Calculations on HfZr2TiO8 [Pmm2] with DFT (PBE) yield a ρ_calc of 6.676 g/cm^3, an average nearest-neighbor distance of 2.032 Å, an a-axis lattice constant of 3.562 Å, a b-axis lattice constant of 3.566 Å, a length of lattice vector c of 10.51 Å and a mean interatomic distance between zirconium and its 4 nearest neighbouring atoms of 2.051 Å.
With DFT (PBEsol), we obtain for Sc3AlN4 [Pm-3m] a ρ_calc of 4.263 g/cm^3, an average nearest-neighbor distance of 2.197 Å, an a-axis lattice constant of 4.395 Å, a mean interatomic distance between scandium and its 6 nearest neighbouring atoms of 2.197 Å and a mean interatomic distance between aluminum and its 6 nearest neighbouring atoms of 2.197 Å.
With DFT-LDA, we obtain for CdZn5S5O [P3m1] a ρ_calc of 4.710 g/cm^3, an average nearest-neighbor distance of 2.223 Å, an a-axis lattice constant of 3.702 Å, a length of lattice vector c of 18.28 Å, a mean interatomic distance between oxygen and its 4 nearest neighbouring atoms of 2.114 Å and a mean interatomic distance between sulfur and its 4 nearest neighbouring atoms of 2.313 Å.
Calculations on CaCuPt4 [Cmmm] with r2SCAN meta-GGA yield a ρ_calc of 14.01 g/cm^3, an average nearest-neighbor distance of 2.676 Å, an a-axis lattice constant of 5.399 Å, a b-axis lattice constant of 8.916 Å, a length of lattice vector c of 4.352 Å and a mean interatomic distance between copper and its 6 nearest neighbouring atoms of 2.607 Å.
Calculations on InAl3O6 [R3] with DFT (PBE) yield a ρ_calc of 4.976 g/cm^3, an average nearest-neighbor distance of 1.912 Å, an a-axis lattice constant of 5.005 Å, a length of lattice vector c of 13.46 Å and a mean interatomic distance between aluminum and its 6 nearest neighbouring atoms of 1.953 Å.
Experiment gives LaAlO3 (R-3c) a density of 6.51 g/cm³ (pseudocubic perovskite, single crystal, 298 K) and a = 3.788 Å (pseudocubic, single crystal, pseudocubic cell). With DFT (PBEsol), we obtain for rhombohedral LaAlO3 [R-3c] a ρ_calc of 6.583 g/cm^3, an average nearest-neighbor distance of 2.016 Å, an a-axis lattice constant of 5.353 Å, a length of lattice vector c of 13.05 Å and a mean interatomic distance between lanthanum and its 3 nearest neighbouring atoms of 2.482 Å.
Experimentally, BiSb (R-3m) has a density of 8.392 g/cm³ (284.15 K, specific gravity of Bi-Sb alloy). With DFT (PBEsol), we obtain for BiSb [Pm-3m] a ρ_calc of 9.769 g/cm^3, an average nearest-neighbor distance of 3.318 Å, a mean interatomic distance between antimony and its 8 nearest neighbouring atoms of 3.318 Å and a mean interatomic distance between bismuth and its 8 nearest neighbouring atoms of 3.318 Å.
When SbSI (Pnma) is measured, the density is 5.33 g/cm³ (308 K, X-ray) and a = 8.49, b = 4.16, c = 10.1 Å (diffraction, on the paper's own axes). With PBE+D3(BJ), we obtain for SbSI [Pnma] a ρ_calc of 5.390 g/cm^3, an average nearest-neighbor distance of 2.711 Å, an a-axis lattice constant of 8.428 Å, a b-axis lattice constant of 4.056 Å, a length of lattice vector c of 10.12 Å and a mean interatomic distance between sulfur and its 3 nearest neighbouring atoms of 2.626 Å.
With DFT (PBE), we obtain for Mg3ZnCd2S3Se3 [Cm] a ρ_calc of 3.806 g/cm^3, an average nearest-neighbor distance of 2.482 Å, an a-axis lattice constant of 7.195 Å, a b-axis lattice constant of 12.48 Å, a length of lattice vector c of 7.176 Å and an angle β between the conventional lattice vectors a and c of 109.5 °.
Calculations on ZnCu2O3 [Pmmn] with DFT (PBE) yield a ρ_calc of 6.175 g/cm^3, an average nearest-neighbor distance of 1.958 Å, an a-axis lattice constant of 3.958 Å, a b-axis lattice constant of 9.648 Å, a length of lattice vector c of 3.387 Å and a mean interatomic distance between zinc and its 6 nearest neighbouring atoms of 2.217 Å.
Calculations on Cs2TeSe2 [Cmc21] with DFT (PBE) yield a ρ_calc of 4.420 g/cm^3, an average nearest-neighbor distance of 3.037 Å, an a-axis lattice constant of 8.220 Å, a b-axis lattice constant of 11.89 Å, a length of lattice vector c of 8.475 Å and an average distance from Te to the nearest atom of 2.595 Å.
In experiments on CaAgAs (P-62m), a = 7.204, c = 4.27 Å (diffraction). Calculations on CaAgAs [P-62m] with r2SCAN meta-GGA yield a ρ_calc of 5.771 g/cm^3, an average nearest-neighbor distance of 2.830 Å, an a-axis lattice constant of 7.204 Å, a length of lattice vector c of 4.281 Å and a mean interatomic distance between arsenic and its 9 nearest neighbouring atoms of 2.919 Å.
Calculations on Mg2TiSnO6 [R3] with DFT (PBEsol) yield a ρ_calc of 4.794 g/cm^3, an average nearest-neighbor distance of 1.974 Å, an a-axis lattice constant of 5.171 Å, a length of lattice vector c of 13.96 Å, a mean interatomic distance between tin and its 6 nearest neighbouring atoms of 2.087 Å and a mean interatomic distance between titanium and its 6 nearest neighbouring atoms of 1.989 Å.
With DFT-LDA, we obtain for Ga2B3N2P3 [Cm] a ρ_calc of 4.114 g/cm^3, an average nearest-neighbor distance of 1.770 Å, an a-axis lattice constant of 18.82 Å, a b-axis lattice constant of 3.021 Å, a length of lattice vector c of 4.247 Å and an angle β between the conventional lattice vectors a and c of 101.7 °.
Calculations on K2Li8TaNbO10 [P1] with DFT-LDA yield a ρ_calc of 4.188 g/cm^3, an average nearest-neighbor distance of 1.949 Å, an a-axis lattice constant of 5.684 Å, a b-axis lattice constant of 5.779 Å, a length of lattice vector c of 8.006 Å and a mean interatomic distance between niobium and its 5 nearest neighbouring atoms of 1.949 Å.
Calculations on Si5C3 [P-43m] with DFT (PBEsol) yield a ρ_calc of 2.935 g/cm^3, an average nearest-neighbor distance of 1.986 Å, an a-axis lattice constant of 4.639 Å, a mean interatomic distance between carbon and its 4 nearest neighbouring atoms of 1.958 Å and a mean interatomic distance between silicon and its 4 nearest neighbouring atoms of 2.047 Å.
Calculations on In2Ga2SbP3 [R3m] with DFT (PBE) yield a ρ_calc of 4.684 g/cm^3, an average nearest-neighbor distance of 2.509 Å, an a-axis lattice constant of 4.159 Å, a length of lattice vector c of 41.46 Å, a mean interatomic distance between phosphorus and its 4 nearest neighbouring atoms of 2.517 Å and a mean interatomic distance between antimony and its 4 nearest neighbouring atoms of 2.728 Å.
Calculations on BaGa4Sn [P3m1] with r2SCAN meta-GGA yield a ρ_calc of 6.092 g/cm^3, an average nearest-neighbor distance of 2.890 Å, an a-axis lattice constant of 4.765 Å, a length of lattice vector c of 7.416 Å, a mean interatomic distance between tin and its 4 nearest neighbouring atoms of 2.797 Å and a mean interatomic distance between gallium and its 4 nearest neighbouring atoms of 2.818 Å.
Calculations on Na2LiN3C3O3 [Cm] with DFT (PBE) yield a ρ_calc of 1.778 g/cm^3, an average nearest-neighbor distance of 1.490 Å, an a-axis lattice constant of 6.193 Å, a b-axis lattice constant of 10.76 Å, a length of lattice vector c of 5.420 Å and an angle β between the conventional lattice vectors a and c of 112.2 °.
Calculations on Ba2CaZr3O9 [Amm2] with DFT (PBE) yield a ρ_calc of 5.428 g/cm^3, an average nearest-neighbor distance of 2.199 Å, an a-axis lattice constant of 4.194 Å, a b-axis lattice constant of 5.944 Å and a mean interatomic distance between zirconium and its 6 nearest neighbouring atoms of 2.110 Å.
Calculations on BeAlGaO4 [P21/m] with DFT (PBE) yield a ρ_calc of 3.626 g/cm^3, an average nearest-neighbor distance of 1.728 Å, an a-axis lattice constant of 7.681 Å, a b-axis lattice constant of 2.993 Å, a length of lattice vector c of 7.727 Å and an angle β between the conventional lattice vectors a and c of 119.0 °.
Calculations on Ti2Zr3N5 [Immm] with DFT (PBEsol) yield a ρ_calc of 6.716 g/cm^3, an average nearest-neighbor distance of 2.171 Å, an a-axis lattice constant of 3.123 Å, a b-axis lattice constant of 4.451 Å, a length of lattice vector c of 15.63 Å and a mean interatomic distance between titanium and its 6 nearest neighbouring atoms of 2.171 Å.
Calculations on Hf3ZrSn2O2 [C2] with DFT (PBEsol) yield a ρ_calc of 10.05 g/cm^3, an average nearest-neighbor distance of 2.305 Å, an a-axis lattice constant of 9.752 Å, a b-axis lattice constant of 5.751 Å, a length of lattice vector c of 5.553 Å and an angle β between the conventional lattice vectors a and c of 108.1 °.
With DFT (PBE), we obtain for Si3As4 [P-43m] a ρ_calc of 4.111 g/cm^3, an average nearest-neighbor distance of 2.428 Å, an a-axis lattice constant of 5.373 Å and a mean interatomic distance between silicon and its 4 nearest neighbouring atoms of 2.428 Å.